Computed values

We ran PET-OMAD-S (machine-learned potential) on MnP-type NiGe and found that its volume is 13 Å³ per atom. As measured, NiGe (Pnma) has a volume of 13.40 Å³/atom (diffraction).
When Sr2CuO3 in Immm, no. 71 is calculated with r2SCAN, the volume is 15 Å³ per atom. Measurements on Sr2CuO3 (Immm) find a volume of 14.54 Å³/atom (diffraction).
We ran MACE-MPA-0 (machine-learned potential) on AgGaOSe in R3m and found that its volume is 16 Å³ per atom.
We ran GFN1-xTB (tight binding) on InGa3N3As in P3m1, no. 156 and found that its volume is 16 Å³ per atom.
We ran PBE on Zn4InGaO7 in P6_3/mmc, no. 194 and found that its volume is 12 Å³ per atom.
When Ag10Cu2Sn3Sb in Pm is calculated with PBE, the volume is 19 Å³ per atom.
We ran r2SCAN on MgCd2Zn3O6 in Cm, no. 8 (biaxial ε∥ = +2.4%, (100) plane) and found that its volume is 13 Å³ per atom.
When InGa3Al2N6 in Cm, no. 8 (+2% uniaxial strain parallel to [010]) is calculated with PBE, the volume is 12 Å³ per atom.